Calculations on BaSrTa2N2O4 (I4mm) with DFT-r2SCAN yield an average high-frequency dielectric constant of 5.291 and a static refractive index n(0) averaged over directions of 2.300. Experiment gives unstrained BaTiO3 (orthorhombic, Amm2) a refractive index of 2.395 (at 589 nm, least principal value). Experiment gives unstrained BaTiO3 (tetragonal perovskite, P4mm) an electronic permittivity of 5.3 (single crystal, ellipsometry). With AM05+U, we obtain for BaTiO3 (Amm2) (+1.12% shear strain between [100] and [001]) an average high-frequency dielectric constant of 5.427 and a static refractive index n(0) averaged over directions of 2.329. Calculations on RbKS5 (Cm, monoclinic) (under 4.5 GPa pressure) with DFT-PBEsol (remark: doubtful) yield an average high-frequency dielectric constant of 5.764 and a static refractive index n(0) averaged over directions of 2.401. With DFT-r2SCAN, we obtain for K3TlF4 (Pm-3m, cubic) an average high-frequency dielectric constant of 2.475, a static refractive index n(0) averaged over directions of 1.573 and a double refraction (ne − no) of 0.000.